First-principles data

Task: estimate the r2SCAN+rVV10 result for GeSe2 [No. 24].
Answer: magnetic moment 0.0 μB/atom

Q: What does r2SCAN meta-GGA give for Mn2Ni3Sb4 [No. 84]?
A: The magnetic moment is 0.0 μB/atom.

Task: estimate the r2SCAN+U+rVV10 result for the Pb2Mn3O8(1 0 0) surface [No. 12].
Answer: ionization potential 5.1 eV

Q: What does a learned potential, on a structure that the potential relaxed and DFT didn't give for GaHfOSeS [No. 156]?
A: The volume by a learned potential, on a structure that it relaxed and DFT didn't is 19.50 Å³ per atom, the formation energy by a learned potential, on a structure that it relaxed and DFT didn't is -1.959 eV per atom and the energy above rivals by a learned potential, on a structure that it relaxed and DFT didn't is 52 meV per atom.

Q: What does r2SCAN+rVV10 give for CaO2 [I4/mcm]?
A: The magnetic moment is 0.0 μB/atom.

Q: What does r2SCAN meta-GGA give for PbHfO3 [No. 55]?
A: The formation energy is -2.8 eV/atom.

Q: What does r2SCAN meta-GGA give for Zr2Mo2C3 [No. 12]?
A: The bulk modulus is 217 GPa.

Q: What does r2SCAN meta-GGA give for Ir3O6(O2) [P21/c] (remark: the magnetic order is undecided)?
A: The magnetic moment is 0.0 μB/atom.

Task: estimate the r2SCAN meta-GGA result for LiSrCaMg2AlN4 [No. 12].
Answer: volume 13 Å³/atom

Q: What does r2SCAN+U give for Ra2TaMoO6 [No. 225]?
A: The formation energy is -3.0 eV/atom.

Q: What does DFT-LDA give for Pt9Au5GeB2 [P31m]?
A: The volume is 15 Å³/atom.

Task: estimate the r2SCAN meta-GGA result for Ti9Si12Se2S [No. 119].
Answer: formation energy -0.8 eV/atom

Task: estimate the r2SCAN meta-GGA result for Rh2HfGe [No. 139].
Answer: volume 15 Å³/atom

Task: estimate the r2SCAN meta-GGA result for YGe3 [No. 166].
Answer: magnetic moment 0.0 μB/atom

Task: estimate the r2SCAN+rVV10 result for Pb3Ti2O7 [Pmm2].
Answer: volume 14 Å³/atom

Task: estimate the r2SCAN meta-GGA result for VCo2 [No. 136].
Answer: energy of the cheapest swap of two unlike atoms 0.14 eV

Task: estimate the r2SCAN+rVV10 result for the ordered GaSb0.75As0.25(11-21) surface [No. 156].
Answer: surface energy 0.7 J/m2

Task: estimate the r2SCAN meta-GGA result for Ti5Si3 [No. 193].
Answer: formation energy -0.8 eV/atom
In experiments on Ti5Si3 (P63/mcm), the formation enthalpy is -624 kJ/mol (mass spectrometry).

Q: What does r2SCAN meta-GGA give for Gd2Mn2O7 [No. 4] (remark: the magnetic order is undecided)?
A: The magnetic moment is 0.6 μB/atom.

Task: estimate the r2SCAN meta-GGA result for Ni6PdSi [No. 123].
Answer: formation energy -0.2 eV/atom

Q: What does PBE0 give for ordered In0.5Al0.5PO4 [No. 12]?
A: The formation energy is -2.4 eV/atom.

Q: What does HSE06 hybrid DFT give for CsYH4 [No. 127]?
A: The theoretical least direct gap is 2.58 eV and the theoretical band gap with spin-orbit coupling is 2.58 eV.

Q: What does revTPSS give for Ta3Pt [P4/nmm]?
A: The volume is 17 Å³/atom.

Q: What does r2SCAN meta-GGA give for the Cs13LiMgGe16(1 1 1) surface [No. 14]?
A: The surface energy is 0.2 J/m2.

Q: What does r2SCAN meta-GGA give for Ta2AuN [P-3m1]?
A: The formation energy is -0.6 eV/atom.

Q: What does r2SCAN meta-GGA give for Mn3Fe3BP2 [No. 189]?
A: The density is 6.87 g/cm³, the energy above competing phases is 9 meV/atom, the cohesive energy is 4.52 eV/atom and the states at Fermi level is 0.29 per eV per atom.

Task: estimate the GGA-PBEsol result for the (010) surface of SrLa4NiS4 [Cmcm] (no spin).
Answer: surface energy 0.4 J/m2

Task: estimate the r2SCAN meta-GGA result for CsBa4Nb5WO20 [No. 47].
Answer: magnetic moment 0.0 μB/atom

Task: estimate the r2SCAN meta-GGA result for Lu3Y4Pd4 [No. 127].
Answer: bulk modulus 73 GPa

Task: estimate the r2SCANh result for AuSc15Ge8Se32 [C2/m].
Answer: theoretical band gap 0.9 eV

Q: What does r2SCAN meta-GGA give for Cu2Si [No. 139]?
A: The density is 7.13 g/cm³, the energy above competing phases is 120 meV/atom, the cohesive energy is 4.10 eV/atom and the states at Fermi level is 0.24 per eV per atom.

Task: estimate the r2SCAN meta-GGA result for Sc2Ti2C3 [No. 12].
Answer: bulk modulus 146 GPa